formula & symmetry & case & functional & remark & result & experiment \\
\hline
cubic O8SiZr3 & P-43m, cubic & - & GW (G₀W₀@PBEsol) & - & computed direct gap Eg,dir 5.782 eV & - \\
orthorhombic BFeNi & Fmmm, orthorhombic & -3% biaxial strain in the (010) plane & LDA & - & DOS within ~0.2 eV of EF 0.781 states/eV per atom; spin polarisation of the electronic states near the Fermi level -17.78 %; largest atomic spin magnetic moment 1.835 Bohr magnetons & - \\
LaAg5 & P6/mmm & - & AM05 & - & lowest zone-centre optic mode frequency (negative when imaginary) 20.66 cm-1 & - \\
trigonal AuCuSn2 & P-3m1, trigonal & -1.2% uniaxial strain along [0001] & PBE & - & computed energy band gap 0.00 eV & - \\
tetragonal N5Nb4Ta & I4/mmm, tetragonal & - & PET-OMat-S (machine-learned potential) & without LO-TO splitting & highest Γ-point phonon frequency 567 cm-1 & - \\
monoclinic Al2BaO6Zr & P2_1/m, monoclinic & at 6 GPa & PBEsol & - & volume per atom 13.0 Å³ per atom & - \\
tetragonal Ge2N4TlY & I-4, tetragonal & - & PBEsol & - & direction-averaged hole mass mh (harmonic mean) 0.958 m₀ & - \\
monoclinic C2N4Nb3W3 & Cm, monoclinic & +1.5% biaxial strain in the (001) plane & SevenNet-0 (machine-learned potential) & - & energy difference ΔE with respect to the unstrained lattice 3.845 meV per atom; ⟨σ∥⟩ (tension positive) 3.812 GPa & - \\
Hf3SnO8 & Amm2 & - & PBE & - & volume per atom 11.4 Å³ per atom & - \\
tetragonal indium monotelluride & I4/mcm, tetragonal & +3% biaxial strain in the (001) plane & SevenNet-l3i5 (machine-learned potential) & - & energy difference ΔE with respect to the unstrained lattice 4.930 meV per atom; ⟨σ∥⟩ (tension positive) 0.737 GPa & - \\
cubic niobium mononitride & Fm-3m, cubic & - & MS2 & - & DOS within ~0.2 eV of EF 0.433 states/eV per atom; mean Fermi velocity ⟨vF⟩ 8.913 10⁵ m/s & - \\
gallium(II) telluride & - & two-dimensional (2D) nanosheet & PBE & - & direction-averaged hole mass mh (harmonic mean) 2.021 m₀ & - \\
α-NaFeO2 & R-3m & - & SCAN & not the ground state & magnetization M 1.25 μB per atom & saturation moment per atom 1.25 μB (in a saturating field, pulsed-field magnetization to 25 T) \\
tetragonal FePd3 & I4/mmm, tetragonal & - & MACE-MPA-0 (machine-learned potential) & - & lowest zone-centre optic mode frequency (negative when imaginary) 130.3 cm-1 & - \\
hexagonal MoN6W5 & P-6m2, hexagonal & - & PBEsol & - & volume per atom 10.1 Å³ per atom & - \\
V2SbTe2 & P63/mmc & on the lattice of Ni2SbTe2 & rev-vdW-DF2 & - & DOS within ~0.2 eV of EF 1.040 states/eV per atom; spin polarisation of the electronic states near the Fermi level 74.44 %; largest atomic spin magnetic moment 0.626 Bohr magnetons & - \\